In1 N2 Sc1 (P3m1, trigonal) was studied in GGA-PBE (remark: doubtful), where its harmonic average of the effective mass of holes over crystal directions equals 0.598 m0.
A sheet of TiSe2 (on the lattice of TiS2) was studied in DFT-LDA, where its lowest ω_opt(Γ) (< 0 if imaginary) equals 138.5 cm^-1.
Al3 B3 N5 P1 (Amm2, orthorhombic) was studied in DFT-LDA, where its harmonic average of the effective mass of holes over crystal directions equals 1.251 m0.
As1 In4 P2 Sb1 (R3m, rhombohedral) ((0001) plane strained biaxially by +1.6%) was studied in GGA-PBE, where its volume per atom equals 30.3 Å^3/atom.
Within GGA-PBE, Au1 In1 O1 (Cmme, orthorhombic) is found to have a distance from indium to the furthest atom in its first coordination sphere of 2.403 Å.
Within DFT-LDA, Cs3 Sb1 (Fm-3m, cubic) (external pressure of 2 GPa) is found to have a volume per atom of 38.6 Å^3/atom.
Within RPBE, a sheet of SnSe is found to have an electron affinity of 3.20 eV.
Ge2 S5 Sb2 (Cm, monoclinic) was studied in HSE06@PBE, where its theoretical minimum direct energy gap equals 0.601 eV.
Li1 Mg7 (P-6m2, hexagonal) ((0001) plane strained biaxially by -1.5%) was studied in GGA-PBEsol, where its a-axis lattice constant equals 6.238 Å, its unit-cell parameter c equals 5.092 Å, its crystal density equals 1.713 g/cm3, its average nearest-neighbor distance equals 3.103 Å, its shortest center-to-vertex distance in the Li coordination polyhedron equals 3.107 Å and its distance from lithium to the furthest atom in its first coordination sphere equals 3.119 Å.
Within DFT-LDA, TiSiO4 (Cmmm) is found to have an aggregate shear-wave velocity VS of 5.970 km/s and a θD from the mean sound velocity of 952.9 K.
Within DFT-LDA, Hf1 O4 Zr1 (I4_1/a, tetragonal) is found to have a volume per atom of 10.7 Å^3/atom.
Within GGA-PBEsol, PbSi3C2Ge2 (P3m1) is found to have a mean density of states in a window of roughly ±0.2 eV centred on EF of 0.175 states/eV per atom.
Within HSE06@PBE, Hf1 O8 Si3 (P2, monoclinic) ((001) plane strained biaxially by -1.5%) is found to have a theoretical minimum direct energy gap of 6.874 eV.
Li6MnCl8 (Fm-3m) was studied in RPBE, where its magnetization M equals 0.33 μ_B/atom.
Within GGA-PBE, Al1 O3 Sc1 (C2/m, monoclinic) ((001) plane strained biaxially by -1.5%) is found to have an a-axis lattice constant of 10.86 Å, a b of 2.980 Å, a unit-cell parameter c of 6.671 Å, a crystal density of 3.809 g/cm3, an average nearest-neighbor distance of 1.918 Å and a shortest center-to-vertex distance in the Al coordination polyhedron of 1.799 Å. In experiments on unstrained Al1 O3 Sc1 (perovskite, Pnma), the density is 4.28 g/cm³.
Within GGA-PBEsol, Bi2 Hg1 Pb1 (P4/mmm, tetragonal) is found to have a volume per atom of 28.5 Å^3/atom.
Ge1 In1 O7 Sc1 Si1 (P1, triclinic) was studied in RPBE (remark: doubtful: it includes the strain energy of another functional's geometry), where its E_form equals -2.16 eV per atom.
Within GGA-PBE, Cd1 Mg4 O6 Zn1 (Pm, monoclinic) ((001) plane strained biaxially by -1%) is found to have an average electron effective mass of 0.29 m0.
Within HSE06 hybrid DFT, a 2D sheet of In1 S1 is found to have a theoretical energy gap of 2.95 eV.
Mn1 Sn2 (I4/mcm, tetragonal) ((100) plane strained biaxially by -0.75%) was studied in WC, where its mean density of states in a window of roughly ±0.2 eV centred on EF equals 0.541 states/eV per atom, its spin polarisation of the electronic states near the Fermi level equals -31.17 % and its largest atomic spin magnetic moment equals 2.288 μ_B. In the lab, unstrained Mn1 Sn2 (I4/mcm) shows an ordered moment of 2.33 μB (for Mn, neutron diffraction).
Within GGA-PBE, NiAs-type TiSe is found to have a volume per atom of 17.3 Å^3/atom. When it is measured, the volume is 17.06 Å³/atom (diffraction).
rutile MgF2 (P42/mnm) (+1.6% biaxial strain in the (001) plane) was studied in WC, where its theoretical energy gap equals 6.66 eV. Measurements on unstrained MgF2 (P42/mnm) find a band gap of 12.4 eV (reflectance).
B2 Co1 Ni1 (P4/mmm, tetragonal) was studied in MACE-MPA-0 (machine-learned potential), where its volume per atom equals 7.7 Å^3/atom.
Within vdW-DF, Ge4SSe3 (P4/mmm) is found to have a volume per atom of 24.6 Å^3/atom.